Compound & Symmetry & System & Theory & Heat of formation [eV/atom] & expt. \\
\hline
scheelite-type potassium metaperiodate & - & - & DFT-HSE06 & -0.62 & formation enthalpy -112.8 kcal/mol (298 K) \\
FeSO₄ (iron(II) sulphate) & Pnma, No. 62 & - & DFT-PBE & -1.20 & FeSO4 (phase not stated): formation enthalpy -220.5 kcal/mol (298 K) \\
cubic calcium zirconium trioxide & Pm-3m, No. 221 & - & vdW-DF2 & -3.50 & CaZrO3 (perovskite, Pnma): formation enthalpy -1766.9 kJ/mol, or -3.6625 eV/atom (298.15 K) \\
corundum-type Mg₄Ta₂O₉ & - & - & BLYP & -3.01 & - \\
zinc-blende aluminum monophosphide & F-43m, No. 216 & - & DFT-PBE & -0.64 & formation enthalpy -39.8 kcal/mol (298 K) \\
Ni₂Si (dinickel silicide) & Pnma, No. 62 & structure from r2SCAN relaxation & RPA & -0.44 & formation enthalpy -33.6 kcal/mol (298 K) \\
B2 ScRu & Pm-3m, No. 221 & - & DFT-r2SCAN & -0.56 & formation enthalpy -89 kJ/mol, or -0.461 eV per atom (give or take 0.023, by direct synthesis calorimetry) \\
ZrSiO4 & I41/amd & - & B3LYP & -3.41 & formation enthalpy -2033.4 kJ/mol, or -3.5125 eV/atom (zircon) \\
FeB-type lanthanum monosilicide & Pnma, No. 62 & - & DFT-HSE06 & -0.83 & formation enthalpy -130 kJ/mol (298 K) \\
MnSiO₃ (manganese(II) metasilicate) & P2₁/c, No. 14 & - & r2SCANh & -2.68 & MnSiO3 (rhodonite, P-1): formation enthalpy -1320.9 kJ/mol, or -2.738 eV/atom (298.15 K) \\
orthorhombic heptachromium tricarbide & - & - & MACE-MPA-0 (a learned potential that was trained on PBE), at its own relaxed structure and not DFT's & -0.10 & formation enthalpy -149.2 kJ/mol (298 K, adiabatic oxygen combustion calorimetry) \\
iron(II) orthosilicate olivine & - & - & r2SCAN+rVV10 & -2.04 & formation enthalpy -1479.3 kJ/mol, or -2.1903 eV/atom (fayalite, 298 K) \\
ZnSeO₃ (zinc selenite) & Pbca, No. 61 & - & DFT-PBE & -1.07 & ZnSeO3 (phase not stated): formation enthalpy -155.9 kcal/mol (298 K) \\
URu₂Si₂ & I4/mmm, No. 139 & - & HSE06+D3 & -1.03 & - \\
MgNi₃C & Pm-3m, No. 221 & - & RPBE & -0.11 & - \\
Nb₂AlC MAX phase & P6₃/mmc, No. 194 & - & r2SCAN+D4 & -0.61 & - \\